DFT results

At the PBEsol level, Zr7As4 (C2/m) shows an electron phonon coupling lambda of 0.45, a three lowest branches share of lambda of 14 %, a superconducting temperature of 0.62 K, a superconducting temperature anisotropic of 0.75 K, a superconducting temperature by McMillan's formula of 0.73 K and a superconducting temperature by Allen and Dynes formula of 0.74 K.
According to r2SCAN, HoCd3 (Cmcm) has an electron phonon coupling lambda of 0.35, a three lowest branches share of lambda of 24 %, a superconducting temperature without 4f moments of 0.00 K, a superconducting temperature anisotropic without 4f moments of 0.00 K, a Sommerfeld coefficient with phonon enhancement of 5.3 mJ/(K² mol of formula units) and a states of both spins at Fermi level of 0.42 per eV per atom.
According to PBEsol, Fe5B2 (Cmmm) has an electron phonon coupling lambda (carriers by spin, minority) of 0.44 and a transport electron phonon coupling (carriers by spin, minority) of 0.44.
According to PBEsol + spin-orbit coupling, BaRh2Sn2 (I4/mmm) has an electron phonon coupling lambda of 0.29, a three lowest branches share of lambda of 51 %, a superconducting temperature of 0.00 K, a superconducting temperature anisotropic of 0.00 K, a Sommerfeld coefficient with phonon enhancement of 5.8 mJ/(K² mol of formula units) and a states of both spins at Fermi level of 0.38 per eV per atom.
According to r2SCAN, Zr2NiAsP (P63/mmc) has an electron phonon coupling lambda of 0.19, a three lowest branches share of lambda of 22 %, a superconducting temperature of 0.00 K, a superconducting temperature anisotropic of 0.00 K, a Sommerfeld coefficient with phonon enhancement of 2.3 mJ/(K² mol of formula units) and a states of both spins at Fermi level of 0.16 per eV per atom.
Experimentally, V3Sb (Pm-3n) has a superconducting temperature of 0.8 K (A15). At the PBEsol + spin-orbit coupling level, A15 V3Sb (Pm-3n) shows an electron phonon coupling lambda of 0.37, a three lowest branches share of lambda of 18 %, a superconducting temperature of 0.20 K, a superconducting temperature anisotropic of 0.28 K, a superconducting temperature by McMillan's formula of 0.25 K and a superconducting temperature by Allen and Dynes formula of 0.25 K.
At the r2SCAN level, Ni3Sn4 (R-3m) shows an electron phonon coupling lambda of 0.24, a three lowest branches share of lambda of 21 %, a superconducting temperature of 0.00 K, a superconducting temperature anisotropic of 0.00 K, a Sommerfeld coefficient with phonon enhancement of 7.1 mJ/(K² mol of formula units) and a states of both spins at Fermi level of 0.35 per eV per atom.
Experimentally, Nb5Sb4 (I4/m) has a superconducting temperature of 8.6 K. At the r2SCAN level, Nb5Sb4 (I4/m) shows an electron phonon coupling lambda of 0.37, a three lowest branches share of lambda of 19 %, a superconducting temperature of 0.13 K, a superconducting temperature anisotropic of 0.18 K, a superconducting temperature by McMillan's formula of 0.16 K and a superconducting temperature by Allen and Dynes formula of 0.16 K.
At the r2SCAN level, LaCoNiAs2 (P4/nmm) shows an electron phonon coupling lambda of 0.46, a three lowest branches share of lambda of 41 %, a superconducting temperature of 0.59 K, a superconducting temperature anisotropic of 1.0 K, a superconducting temperature by McMillan's formula of 0.69 K and a superconducting temperature by Allen and Dynes formula of 0.70 K.
At the r2SCAN level, Ir2ZnB2 (I4/mmm) shows an electron phonon coupling lambda of 0.11, a three lowest branches share of lambda of 42 %, a superconducting temperature of 0.00 K, a superconducting temperature anisotropic of 0.00 K, a Sommerfeld coefficient with phonon enhancement of 1.6 mJ/(K² mol of formula units) and a states of both spins at Fermi level of 0.12 per eV per atom.
At the r2SCAN level, Ni3In2Se2 (R-3m) shows an electron phonon coupling lambda of 0.32, a three lowest branches share of lambda of 24 %, a superconducting temperature of 0.00 K, a superconducting temperature anisotropic of 0.00 K, a Sommerfeld coefficient with phonon enhancement of 12 mJ/(K² mol of formula units) and a states of both spins at Fermi level of 0.54 per eV per atom.
At the r2SCAN level, Sc2Zr2N3 (C2/m) shows an electron phonon coupling lambda of 0.32, a three lowest branches share of lambda of 26 %, a superconducting temperature of 0.00 K, a superconducting temperature anisotropic of 0.15 K, a Sommerfeld coefficient with phonon enhancement of 6.4 mJ/(K² mol of formula units) and a states of both spins at Fermi level of 0.30 per eV per atom.
At the r2SCAN level, TaW (Cm) shows an electron phonon coupling lambda of 0.35, a three lowest branches share of lambda of 26 %, a superconducting temperature of 0.00 K, a superconducting temperature anisotropic of 0.10 K, a Sommerfeld coefficient with phonon enhancement of 4.2 mJ/(K² mol of formula units) and a states of both spins at Fermi level of 0.66 per eV per atom.
According to PBEsol + spin-orbit coupling, Hf6RhSb2 (P-62m) has an electron phonon coupling lambda of 0.37, a three lowest branches share of lambda of 27 %, a superconducting temperature of 0.11 K, a superconducting temperature anisotropic of 0.12 K, a superconducting temperature by McMillan's formula of 0.12 K and a superconducting temperature by Allen and Dynes formula of 0.12 K.
According to PBEsol + spin-orbit coupling, ZrTi3Sb2P2 (P3m1) has an electron phonon coupling lambda of 0.13, a three lowest branches share of lambda of 14 %, a superconducting temperature of 0.00 K, a superconducting temperature anisotropic of 0.00 K, a Sommerfeld coefficient with phonon enhancement of 6.5 mJ/(K² mol of formula units) and a states of both spins at Fermi level of 0.30 per eV per atom.
At the PBEsol + spin-orbit coupling level, TaGe (P213) shows an electron phonon coupling lambda of 0.32, a three lowest branches share of lambda of 24 %, a superconducting temperature of 0.00 K, a superconducting temperature anisotropic of 0.00 K, a Sommerfeld coefficient with phonon enhancement of 2.1 mJ/(K² mol of formula units) and a states of both spins at Fermi level of 0.34 per eV per atom.
At the PBEsol level, L12 VPt3 shows an electron phonon coupling lambda (carriers by spin, minority) of 0.10 and a transport electron phonon coupling (carriers by spin, minority) of 0.11.
At the r2SCAN level, Ti2CN (P4/mmm) shows an electron phonon coupling lambda of 0.49, a three lowest branches share of lambda of 41 %, a superconducting temperature of 2.6 K, a superconducting temperature anisotropic of 3.6 K, a superconducting temperature by McMillan's formula of 3.0 K and a superconducting temperature by Allen and Dynes formula of 3.0 K.
Experimentally, TaC (Fm-3m) has an electron–phonon coupling constant of 0.65 (rock salt, powder, by McMillan's formula, specific heat and Tc with McMillan formula) and a superconducting temperature of 10.3 K (by magnetic susceptibility, on a powder). At the PBEsol + spin-orbit coupling level, rock salt tantalum monocarbide (Fm-3m) shows an electron phonon coupling lambda of 0.77, a three lowest branches share of lambda of 77 %, a superconducting temperature of 7.9 K, a superconducting temperature anisotropic of 8.1 K, a superconducting temperature by McMillan's formula of 9.1 K and a superconducting temperature by Allen and Dynes formula of 9.5 K.
According to r2SCAN, Sc5Bi4Te (I4/m) has an electron phonon coupling lambda of 0.16, a three lowest branches share of lambda of 7 %, a superconducting temperature of 0.00 K, a superconducting temperature anisotropic of 0.00 K, a Sommerfeld coefficient with phonon enhancement of 8.0 mJ/(K² mol of formula units) and a states of both spins at Fermi level of 0.29 per eV per atom.
At the r2SCAN level, YAgSb2 (P4/nmm) shows an electron phonon coupling lambda of 0.34, a three lowest branches share of lambda of 13 %, a superconducting temperature of 0.00 K, a superconducting temperature anisotropic of 0.17 K, a Sommerfeld coefficient with phonon enhancement of 3.9 mJ/(K² mol of formula units) and a states of both spins at Fermi level of 0.31 per eV per atom.
At the r2SCAN level, ErPdAl (P-62m) shows an electron phonon coupling lambda of 0.48, a three lowest branches share of lambda of 28 %, a superconducting temperature without 4f moments of 0.68 K, a superconducting temperature anisotropic without 4f moments of 0.75 K, a superconducting temperature by McMillan's formula without 4f moments of 0.82 K and a superconducting temperature by Allen and Dynes formula without 4f moments of 0.83 K.
At the r2SCAN level, ZrNbP (Pnma) shows an electron phonon coupling lambda of 0.36, a three lowest branches share of lambda of 10 %, a superconducting temperature of 0.20 K, a superconducting temperature anisotropic of 0.23 K, a superconducting temperature by McMillan's formula of 0.22 K and a superconducting temperature by Allen and Dynes formula of 0.23 K.
At the r2SCAN level, Zr6ON2 (Pnnm) shows an electron phonon coupling lambda of 0.62, a three lowest branches share of lambda of 8 %, a superconducting temperature of 4.5 K, a superconducting temperature anisotropic of 5.0 K, a superconducting temperature by McMillan's formula of 5.0 K and a superconducting temperature by Allen and Dynes formula of 5.1 K.
At the PBEsol + spin-orbit coupling level, Sc4Ir7Si6 (Im-3m) shows an electron phonon coupling lambda of 0.32, a three lowest branches share of lambda of 8 %, a superconducting temperature of 0.00 K, a superconducting temperature anisotropic of 0.00 K, a Sommerfeld coefficient with phonon enhancement of 24 mJ/(K² mol of formula units) and a states of both spins at Fermi level of 0.45 per eV per atom.
At the r2SCAN level, LaCoSi3 (I4mm) shows an electron phonon coupling lambda of 0.39, a three lowest branches share of lambda of 17 %, a superconducting temperature of 0.40 K, a superconducting temperature anisotropic of 0.60 K, a superconducting temperature by McMillan's formula of 0.46 K and a superconducting temperature by Allen and Dynes formula of 0.47 K.
According to r2SCAN, MgPt5As (P4/mmm) has an electron phonon coupling lambda of 0.24, a three lowest branches share of lambda of 29 %, a superconducting temperature of 0.00 K, a superconducting temperature anisotropic of 0.00 K, a Sommerfeld coefficient with phonon enhancement of 7.9 mJ/(K² mol of formula units) and a states of both spins at Fermi level of 0.39 per eV per atom.
According to r2SCAN, Zr5Ge3 (P63/mcm) has an electron phonon coupling lambda of 0.27, a three lowest branches share of lambda of 7 %, a superconducting temperature of 0.00 K, a superconducting temperature anisotropic of 0.00 K, a Sommerfeld coefficient with phonon enhancement of 9.4 mJ/(K² mol of formula units) and a states of both spins at Fermi level of 0.39 per eV per atom.
According to r2SCAN, SmCuPb (P63mc) has an electron phonon coupling lambda of 0.09, a three lowest branches share of lambda of 21 %, a superconducting temperature without 4f moments of 0.00 K, a superconducting temperature anisotropic without 4f moments of 0.00 K, a Sommerfeld coefficient with phonon enhancement of 1.0 mJ/(K² mol of formula units) and a states of both spins at Fermi level of 0.13 per eV per atom.
When YNiGe3 (Cmmm) is measured, the superconducting temperature is 0.46 K (by electrical resistivity and heat capacity, on a polycrystal). At the r2SCAN level, YNiGe3 (Cmmm) shows an electron phonon coupling lambda of 0.43, a three lowest branches share of lambda of 19 %, a superconducting temperature of 0.44 K, a superconducting temperature anisotropic of 0.74 K, a superconducting temperature by McMillan's formula of 0.50 K and a superconducting temperature by Allen and Dynes formula of 0.51 K.
At the PBEsol + spin-orbit coupling level, HfRh4Zn2Al (P4/mmm) shows an electron phonon coupling lambda of 0.11, a three lowest branches share of lambda of 28 %, a superconducting temperature of 0.00 K, a superconducting temperature anisotropic of 0.00 K, a Sommerfeld coefficient with phonon enhancement of 5.1 mJ/(K² mol of formula units) and a states of both spins at Fermi level of 0.24 per eV per atom.
At the r2SCAN level, IrAl3 (P63/mmc) shows an electron phonon coupling lambda of 0.59, a three lowest branches share of lambda of 41 %, a superconducting temperature of 2.0 K, a superconducting temperature anisotropic of 3.4 K, a superconducting temperature by McMillan's formula of 2.4 K and a superconducting temperature by Allen and Dynes formula of 2.5 K.